According to DFT (LDA), SrRhZn (space group P4/nmm) has a calculated electronic band gap of 0.00 eV.
At the HISS level, half-Heusler MgCuSb (using the MgRhSb cell parameters) shows a calculated electronic band gap of 0.00 eV.
According to DFT-HSE06, ordered Sn2.5Ge0.5Si2C (space group Cm) ((001) in-plane biaxial strain of +2%) has a calculated electronic band gap of 0.00 eV.
At the PBEsol+DMFT level, TiSi2C3 (space group I-4m2) (-0.75% uniaxial strain parallel to [001]) shows a calculated electronic band gap of 0.73 eV.
At the HISS level, ordered Zn0.2Hg0.8Te (space group R3m) shows a calculated electronic band gap of 0.55 eV.
According to optB88-vdW, ordered MgS0.5Te0.5 (space group Pmn2_1) (under 1.5 GPa) has a calculated electronic band gap of 2.00 eV.
According to DFT (LDA), Be2CuAlTe4 (space group I-42m) has a calculated electronic band gap of 1.40 eV.
According to HISS, rock-salt calcium telluride (under 1.5 GPa) has a calculated electronic band gap of 2.57 eV. In experiments on CaTe (Fm-3m) at ambient pressure, the optical gap is 4.1 eV.
At the DD-r²SCANH level, Ba2PbSnSe3S (space group Pm) shows a calculated electronic band gap of 2.13 eV.
At the DFT-HSE06 level, Zn2AlIn3O8 (space group R-3m) shows a calculated electronic band gap of 3.34 eV.
At the DFT-HSE06 level, GaAl2Sb3 (space group I-4m2) (under 1 GPa) shows a calculated electronic band gap of 1.44 eV.
According to DFT-HSE06, discandium carbide (Sc2C) (space group Fd-3m) (using the Hf2C cell parameters) (remark: doubtful) has a calculated electronic band gap of 0.28 eV.
According to PBEsol+D3(BJ), AuNO2F6 (space group P2/m) (under 1 GPa) has a calculated electronic band gap of 1.46 eV.
At the DFT-HSE06 level, Nb4Co (space group I4/m) shows a calculated electronic band gap of 0.00 eV.
At the HSE06+D3(BJ) level, ordered Hf0.75Zr0.25S0.5SeTe0.5 (space group Cm) shows a calculated electronic band gap of 0.18 eV.
According to HSE12s, MgAs2 (space group I4_122) has a calculated electronic band gap of 1.50 eV.
At the DFT-HSE06 level, ordered CdSe0.5Te0.5 (space group I-42d) shows a calculated electronic band gap of 1.40 eV.
According to DFT-r2SCAN, PtSbSe (space group Pmn2_1) has a calculated electronic band gap of 0.00 eV.
According to DFT-r2SCAN, ZrMn2Ti3Nb3Au3 (space group Cmm2) has a calculated electronic band gap of 0.00 eV.
At the DFT-HSE06 level, Rh3Ir (space group Pm-3m) (+3% uniaxial strain along [001], other dimensions held) shows a calculated electronic band gap of 0.00 eV.
According to r²SCAN-L, HfNb2TaC4 (space group Pmmm) has a calculated electronic band gap of 0.00 eV.
At the DFT-HSE06 level, ordered In0.5GaAl0.5NAs (space group Pm) shows a calculated electronic band gap of 0.00 eV.
According to DFT-PBEsol, Mo2W7 (space group P-3m1) (using the Ti2W7 cell parameters) has a calculated electronic band gap of 0.00 eV.
At the vdW-DF-cx level, Mo5Al (space group Cmmm) shows a calculated electronic band gap of 0.00 eV.